Computed values

Calculations on ScGa2AlO6 (R3) with MACE-MPA-0 (machine-learned potential) yield an elastic constant C44 of 75.04 GPa, a Poisson's ratio (Hill average) of 0.301, a longitudinal speed of sound in a polycrystal of 7.683 km/s, a transverse speed of sound in a polycrystal of 4.096 km/s and an elastic Debye temperature of 630.0 K.
With PET-MAD-S 1.6 (machine-learned potential), we obtain for Cu2HfSe4Zn (I-42m) an elastic constant C44 of 21.17 GPa and a Poisson's ratio (Hill average) of 0.395.
Calculations on wurtzite InN (P63mc) with GFN1-xTB (tight binding) yield an elastic constant C44 of 22.88 GPa, a Poisson's ratio (Hill average) of 0.335, a Vickers hardness (empirical estimate) of 4.313 GPa, a longitudinal speed of sound in a polycrystal of 4.325 km/s, a transverse speed of sound in a polycrystal of 2.156 km/s and an elastic Debye temperature of 277.9 K. In experiments on it, the Vickers hardness is 11.2 GPa and the Debye temperature is 660 K (298 K). In experiments on InN (P63mc), the C44 is 55 GPa (film, grazing-incidence inelastic x-ray scattering).
Calculations on La2Au4AgIn (R-3m) with MACE-MPA-0 (machine-learned potential) (remark: doubtful: it relaxed to a cell whose proportions differ from the given one's by over 8%) yield an elastic constant C44 of 4.41 GPa.
Calculations on GaInO6Sc2 (P-6m2) with MACE-MPA-0 (machine-learned potential) yield an elastic constant C44 of 79.81 GPa, a Poisson's ratio (Hill average) of 0.329, a longitudinal speed of sound in a polycrystal of 7.048 km/s, a transverse speed of sound in a polycrystal of 3.561 km/s and an elastic Debye temperature of 513.4 K.
With PET-OMat-S+D3(BJ) (machine-learned potential), we obtain for GaInS2 (P-6m2) an elastic constant C44 of 9.37 GPa and a Poisson's ratio (Hill average) of 0.264.
With PBE+D3(BJ), we obtain for Se2Zr (P-3m1) an elastic constant C44 of 15.18 GPa and a Poisson's ratio (Hill average) of 0.204.
Calculations on Ga2InP2Sb (I-4m2) with PET-OMat-S (machine-learned potential) yield an elastic constant C44 of 42.90 GPa, a Poisson's ratio (Hill average) of 0.253, a Vickers hardness (empirical estimate) of 5.032 GPa, a longitudinal speed of sound in a polycrystal of 4.618 km/s, a transverse speed of sound in a polycrystal of 2.656 km/s and an elastic Debye temperature of 297.7 K.
With PET-OMAD-S (machine-learned potential), we obtain for Al3AsP2 (P3m1) an elastic constant C44 of 32.61 GPa.
With PET-OMat-S (machine-learned potential), we obtain for GaInSb2 (P3m1) an elastic constant C44 of 17.80 GPa.
Calculations on GaIn5Se4Te2 (P3m1) with PET-OMAD-S+D3(BJ) (machine-learned potential) yield an elastic constant C44 of 12.88 GPa and a Poisson's ratio (Hill average) of 0.284.
Calculations on AlLa2O6Ru (P4/mmm) with PET-OMat-S (machine-learned potential) yield an elastic constant C44 of 30.16 GPa.
Calculations on Mo6SbSe8 (R-3) with PET-OMAD-S (machine-learned potential) yield an elastic constant C44 of 41.22 GPa, a Poisson's ratio (Hill average) of 0.284, a longitudinal speed of sound in a polycrystal of 3.948 km/s, a transverse speed of sound in a polycrystal of 2.168 km/s and an elastic Debye temperature of 265.0 K.
Calculations on AsIn2P (P-4m2) with GFN1-xTB (tight binding) yield an elastic constant C44 of 23.53 GPa, a Poisson's ratio (Hill average) of 0.359, a Vickers hardness (empirical estimate) of 2.826 GPa, a longitudinal speed of sound in a polycrystal of 4.081 km/s, a transverse speed of sound in a polycrystal of 1.915 km/s and an elastic Debye temperature of 213.2 K.
Calculations on Al3Ga3P5Sb (P3m1) with PET-OMat-S (machine-learned potential) yield an elastic constant C44 of 35.21 GPa.
Calculations on AuCoIn3 (P3m1) with MACE-MPA-0 (machine-learned potential) yield an elastic constant C44 of 34.04 GPa.
With SevenNet-l3i5 (machine-learned potential), we obtain for AuMn2Ni4Si (R-3m) an elastic constant C44 of 26.48 GPa.
With PET-MAD-S 1.6 (machine-learned potential), we obtain for HfRu2Y (P4/mmm) an elastic constant C44 of 37.93 GPa, a Poisson's ratio (Hill average) of 0.315, a longitudinal speed of sound in a polycrystal of 4.569 km/s, a transverse speed of sound in a polycrystal of 2.373 km/s and an elastic Debye temperature of 299.9 K.
Calculations on F6PtZn (R-3) (keeping the NiPtF6 lattice) with PET-OMat-S (machine-learned potential) yield an elastic constant C44 of 38.95 GPa.
With SevenNet-0 (machine-learned potential), we obtain for Zr2HfS6 (P-3m1) (remark: doubtful: the cell is unstable against strain in DFT) an elastic constant C44 of 44.19 GPa, a Poisson's ratio (Hill average) of 0.398, a longitudinal speed of sound in a polycrystal of 5.734 km/s, a transverse speed of sound in a polycrystal of 2.360 km/s and an elastic Debye temperature of 291.1 K.
Calculations on Co4Ir (I4/mmm) with MACE-MPA-0 (machine-learned potential) yield an elastic constant C44 of 149.2 GPa, a Poisson's ratio (Hill average) of 0.276, a longitudinal speed of sound in a polycrystal of 5.628 km/s, a transverse speed of sound in a polycrystal of 3.130 km/s and an elastic Debye temperature of 455.9 K.
Calculations on Cd6Se5Te (R3) with PET-OMAD-S (machine-learned potential) yield an elastic constant C44 of 12.20 GPa, a Poisson's ratio (Hill average) of 0.369, a longitudinal speed of sound in a polycrystal of 3.430 km/s, a transverse speed of sound in a polycrystal of 1.563 km/s and an elastic Debye temperature of 170.5 K.
Calculations on NiPdSi4 (R-3m) with PET-OMat-S (machine-learned potential) (remark: doubtful: it relaxed to a cell whose proportions differ from the given one's by over 8%) yield an elastic constant C44 of 27.82 GPa, a Poisson's ratio (Hill average) of 0.388, a longitudinal speed of sound in a polycrystal of 5.815 km/s, a transverse speed of sound in a polycrystal of 2.490 km/s and an elastic Debye temperature of 340.9 K.
Calculations on NSiTaZr (R3m) with MACE-MPA-0 (machine-learned potential) yield an elastic constant C44 of 63.48 GPa, a Poisson's ratio (Hill average) of 0.355, a longitudinal speed of sound in a polycrystal of 4.551 km/s, a transverse speed of sound in a polycrystal of 2.158 km/s and an elastic Debye temperature of 295.3 K.
Calculations on 2H-GeSi with Tersoff (force field) yield an elastic constant C44 of 51.33 GPa, a Poisson's ratio (Hill average) of 0.230, a Vickers hardness (empirical estimate) of 8.599 GPa, a longitudinal speed of sound in a polycrystal of 6.425 km/s, a transverse speed of sound in a polycrystal of 3.806 km/s and an elastic Debye temperature of 453.0 K.
Calculations on Ba2CeO6Sn (P4/mmm) with MACE-MPA-0 (machine-learned potential) yield an elastic constant C44 of 54.24 GPa.
Calculations on Al2BaO6Sn (P4/mmm) with MACE-MPA-0 (machine-learned potential) yield an elastic constant C44 of 28.53 GPa and a Poisson's ratio (Hill average) of 0.395.
With MACE-MPA-0 (machine-learned potential), we obtain for Co2CuMnNi2Pt2 (P4/mmm) an elastic constant C44 of 112.5 GPa, a Poisson's ratio (Hill average) of 0.300, a longitudinal speed of sound in a polycrystal of 4.946 km/s, a transverse speed of sound in a polycrystal of 2.644 km/s and an elastic Debye temperature of 376.1 K.
With MACE-MPA-0 (machine-learned potential), we obtain for HfO2Sr (R3m) an elastic constant C44 of 26.73 GPa, a Poisson's ratio (Hill average) of 0.354, a longitudinal speed of sound in a polycrystal of 3.842 km/s, a transverse speed of sound in a polycrystal of 1.824 km/s and an elastic Debye temperature of 233.3 K.
Calculations on CsCl-type RuTi with LDA yield an elastic constant C44 of 94.69 GPa, a Poisson's ratio (Hill average) of 0.294, a longitudinal speed of sound in a polycrystal of 6.745 km/s, a transverse speed of sound in a polycrystal of 3.645 km/s and an elastic Debye temperature of 504.8 K.
With PET-OMAD-S (machine-learned potential), we obtain for As2Ga3Sb (P3m1) an elastic constant C44 of 30.64 GPa, a Poisson's ratio (Hill average) of 0.249, a Vickers hardness (empirical estimate) of 5.141 GPa, a longitudinal speed of sound in a polycrystal of 4.340 km/s, a transverse speed of sound in a polycrystal of 2.509 km/s and an elastic Debye temperature of 285.1 K.
Calculations on Hg2SeTe (P3m1) (keeping the Cd2SeTe lattice) with PBE (remark: doubtful) yield an elastic constant C44 of 10.01 GPa, a Poisson's ratio (Hill average) of 0.380, a longitudinal speed of sound in a polycrystal of 2.735 km/s, a transverse speed of sound in a polycrystal of 1.203 km/s and an elastic Debye temperature of 126.0 K.